silver aluminate [P63/mmc, hexagonal], silver-site nickel, 1 in every 8 substituted
functional: LC-ωPBE
calculated widest gap near the Fermi level: 6.921 eV
calculated gap between filled and empty levels: 6.921 eV
net spin moment of the cell: 1 μB
largest spin moment on one atom: 0.838 μB
measured: AgAlO2 (Pna21): optical gap 2.8 eV (give or take 0.1, at an unstated temperature, by diffuse reflectance, on a powder)

In4Ga4Se7Te [Pm, monoclinic], indium-site mercury (site 1 of 4), 1 in every 8 substituted
functional: HSE06+D3(BJ)
calculated widest gap near the Fermi level: 0.876 eV
calculated gap between filled and empty levels: 0.000 eV

chalcopyrite copper aluminum disulfide, copper-site bismuth, 1 in every 8 substituted
functional: HSE03
calculated widest gap near the Fermi level: 1.183 eV
calculated gap between filled and empty levels: 1.183 eV
measured: undoped CuAlS2 (I-42d): band gap 3.49 eV (300 K, optical)

CdSiP2 [I-42d], Be substituting for Cd, 1 in 8
functional: HSE06 hybrid DFT
calculated widest gap near the Fermi level: 1.869 eV
calculated gap between filled and empty levels: 1.869 eV
measured: undoped CdSiP2 (chalcopyrite, I-42d): band gap 2.2 eV (298 K)

RbBrF2 [P63/mmc, hexagonal], bromine-site selenium, 1 in every 8 substituted
functional: DD-r²SCANH
calculated widest gap near the Fermi level: 2.586 eV
net spin moment of the cell: 1 μB
largest spin moment on one atom: 0.566 μB

ZnMn3O7 [R-3, rhombohedral], zinc-site silver, 1 in every 4 substituted
functional: DFT (PBEsol)
remark: not the ground state
calculated widest gap near the Fermi level: 0.644 eV
calculated gap between filled and empty levels: 0.000 eV

Bi6TeO12 [R-3, rhombohedral], bismuth-site antimony, 1 in every 12 substituted
functional: HSE06 hybrid DFT
calculated widest gap near the Fermi level: 3.662 eV
calculated gap between filled and empty levels: 3.662 eV

SrZrTeO6 [P312, trigonal], neutral oxygen vacancy, 27-atom supercell
functional: HSE06 hybrid DFT
calculated widest gap near the Fermi level: 3.439 eV
calculated gap between filled and empty levels: 3.439 eV

Sb2OSSe [C2/m, monoclinic]
functional: B1WC
calculated widest gap near the Fermi level: 1.657 eV
calculated gap between filled and empty levels: 1.657 eV

Sr2CaNAs [Imma, orthorhombic]
functional: DFT-LDA
calculated widest gap near the Fermi level: 0.241 eV
calculated gap between filled and empty levels: 0.241 eV

Li4HF3 [Pm-3m, cubic]
functional: r2SCAN meta-GGA
calculated widest gap near the Fermi level: 8.069 eV
calculated gap between filled and empty levels: 8.069 eV

Ac3O4I [P4/mmm, tetragonal], iodine-site selenium, 1 in every 4 substituted
functional: HSE12
calculated widest gap near the Fermi level: 3.548 eV
calculated gap between filled and empty levels: 0.000 eV
net spin moment of the cell: 1 μB
largest spin moment on one atom: 0.794 μB

TiP2S6 [R3]
functional: r²SCANh
calculated widest gap near the Fermi level: 2.099 eV
calculated gap between filled and empty levels: 2.099 eV

thoreaulite (Ta2SnO6)
functional: HSE06 hybrid DFT
calculated widest gap near the Fermi level: 3.128 eV
calculated gap between filled and empty levels: 3.128 eV

trigonal lithium potassium sulfate, lithium-site sodium, 1 in every 6 substituted
functional: DFT (PBEsol)
calculated widest gap near the Fermi level: 5.319 eV
calculated gap between filled and empty levels: 5.319 eV

Ga2Ti2O7 [P21/c, monoclinic], gallium-site aluminum, 1 in every 8 substituted
functional: SOGGA
calculated widest gap near the Fermi level: 3.433 eV
calculated gap between filled and empty levels: 3.433 eV

GaAl5P6 [P31m, trigonal]
functional: DFT-LDA
calculated widest gap near the Fermi level: 1.588 eV
calculated gap between filled and empty levels: 1.588 eV

ScInAlN3 [P3m1, trigonal], neutral antisite scandium on the indium sublattice (site 1 of 2), 36-atom supercell
functional: HSE06 hybrid DFT
calculated widest gap near the Fermi level: 2.561 eV
calculated gap between filled and empty levels: 2.561 eV

Hf2TiS5Se, neutral antisite selenium on the sulfur sublattice (site 2 of 5) in a sheet, 27-atom supercell
functional: HSE06 hybrid DFT
calculated widest gap near the Fermi level: 1.308 eV
calculated gap between filled and empty levels: 1.308 eV

silica [P212121, orthorhombic], silicon-site platinum (site 1 of 2), doped with 12.5% platinum
functional: HSE06 hybrid DFT
calculated widest gap near the Fermi level: 3.363 eV
calculated gap between filled and empty levels: 2.047 eV
net spin moment of the cell: 2 μB
largest spin moment on one atom: 0.849 μB
measured: undoped SiO2 (quartz, P3121): band gap 9.0 eV (approximate)

stannite copper zinc germanium sulfide [I-42m, tetragonal], copper-site molybdenum, 1 in every 10 substituted
functional: r2SCAN meta-GGA
calculated widest gap near the Fermi level: 0.364 eV
calculated gap between filled and empty levels: 0.000 eV
measured: undoped Cu2ZnGeS4 (stannite, I-42m): band gap 2.25 eV (300 K, direct)

barium metaniobate [Pbam, orthorhombic], oxygen-site germanium (site 3 of 3), doped with 8.33% germanium
functional: TPSSh
calculated widest gap near the Fermi level: 1.075 eV
calculated gap between filled and empty levels: 0.000 eV
measured: undoped BaNb2O6 (C2221): band gap 3.77 eV (powder, diffuse reflectance)

InGaBAs3 [Imm2, orthorhombic], arsenic-site germanium (next to 2 B), 1 in every 15 substituted
functional: HSE06 hybrid DFT
calculated widest gap near the Fermi level: 0.293 eV
calculated gap between filled and empty levels: 0.000 eV

TiGeSe6 [P-1, triclinic], titanium-site yttrium, 1 in every 4 substituted
functional: HSE06+D3(BJ)
calculated widest gap near the Fermi level: 0.443 eV
calculated gap between filled and empty levels: 0.000 eV

InGa5Al2N8 [P-42m, tetragonal], gallium-site silicon (site 1 of 2), 1 in every 10 substituted
functional: r²SCAN+rVV10
calculated widest gap near the Fermi level: 2.313 eV
calculated gap between filled and empty levels: 0.000 eV

kesterite CZTS
functional: rev-vdW-DF2
remark: doubtful
calculated widest gap near the Fermi level: 0.325 eV

TlO4Br [Pnma]
functional: HSE06 hybrid DFT
calculated widest gap near the Fermi level: 4.505 eV
calculated gap between filled and empty levels: 4.505 eV

Sc3PdAg3O8 [C2/m, monoclinic], neutral antisite scandium on the silver sublattice (site 2 of 2), 30-atom supercell
functional: HLE16
remark: doubtful
calculated widest gap near the Fermi level: 0.712 eV

Rb2MgFeH6 [P-3m1, trigonal], neutral interstitial iron, 60-atom supercell
functional: B1WC
calculated widest gap near the Fermi level: 1.239 eV
net spin moment of the cell: 3.992 μB
largest spin moment on one atom: 2.768 μB

RuGaF6 [R-3, rhombohedral]
functional: HSE06 hybrid DFT
remark: doubtful
calculated widest gap near the Fermi level: 2.800 eV

perovskite cadmium metastannate, tin-site germanium, 1 in every 8 substituted
functional: HSE06 hybrid DFT
calculated widest gap near the Fermi level: 2.582 eV
calculated gap between filled and empty levels: 2.582 eV
measured: undoped CdSnO3 (Pnma): optical gap 3.0 eV (at an unstated temperature)

thallium oxychloride, chlorine-site iodine in a sheet, 1 in every 8 substituted
functional: HSE06 hybrid DFT
calculated widest gap near the Fermi level: 2.193 eV
calculated gap between filled and empty levels: 2.193 eV